r2SCAN predicts that Rh2Ga2Sn [P-3m1] (remark: doubtful) has an elastic constant C33 of 259.7 GPa.
r2SCAN gives Mg2Y2O5 [P63/mmc] an elastic constant C33 of 204.4 GPa, an elastic constant C44 of 52.67 GPa, a Poisson's ratio (Voigt–Reuss–Hill average) of 0.320, a longitudinal wave velocity of the polycrystalline aggregate of 7.039 km/s, a transverse wave speed c_T in a polycrystalline solid of 3.621 km/s and a Θ_D (elastic) of 499.0 K.
PBEsol predicts that CaTiCl6 [R-3] has an elastic constant C33 of 38.80 GPa, an elastic constant C44 of 18.89 GPa, a Poisson's ratio (Voigt–Reuss–Hill average) of 0.231, a longitudinal wave velocity of the polycrystalline aggregate of 3.719 km/s, a transverse wave speed c_T in a polycrystalline solid of 2.200 km/s and a Θ_D (elastic) of 249.6 K.
HSE06+D3 predicts that CO2 [P42/mnm] has an elastic constant C33 of 10.82 GPa, an elastic constant C44 of 6.39 GPa and a Poisson's ratio (Voigt–Reuss–Hill average) of 0.296. As measured, CO2 (Pa-3) has a Poisson's ratio of 0.26 (80 K).
PBEsol gives CaSiSeO6 [P312] an elastic constant C33 of 165.0 GPa, an elastic constant C44 of 53.95 GPa, a Poisson's ratio (Voigt–Reuss–Hill average) of 0.265, a longitudinal wave velocity of the polycrystalline aggregate of 7.580 km/s, a transverse wave speed c_T in a polycrystalline solid of 4.286 km/s and a Θ_D (elastic) of 637.1 K.
PBEsol gives AlB2NSb2 [P3m1] an elastic constant C33 of 255.1 GPa, an elastic constant C44 of 49.55 GPa, a Poisson's ratio (Voigt–Reuss–Hill average) of 0.240, a longitudinal wave velocity of the polycrystalline aggregate of 6.095 km/s, a transverse wave speed c_T in a polycrystalline solid of 3.564 km/s and a Θ_D (elastic) of 470.1 K.
r2SCAN gives Pd8Li [I4/mmm] (with the lattice vectors of Pd8Cu) an elastic constant C33 of 204.1 GPa, an elastic constant C44 of 79.14 GPa, a Poisson's ratio (Voigt–Reuss–Hill average) of 0.350, a longitudinal wave velocity of the polycrystalline aggregate of 4.659 km/s, a transverse wave speed c_T in a polycrystalline solid of 2.237 km/s and a Θ_D (elastic) of 306.5 K.
CAM-B3LYP+SOC predicts that KLuTe2 [P63/mmc] has an elastic constant C33 of 53.24 GPa, an elastic constant C44 of 15.49 GPa, a Poisson's ratio (Voigt–Reuss–Hill average) of 0.244, a longitudinal wave velocity of the polycrystalline aggregate of 3.169 km/s, a transverse wave speed c_T in a polycrystalline solid of 1.845 km/s and a Θ_D (elastic) of 185.8 K.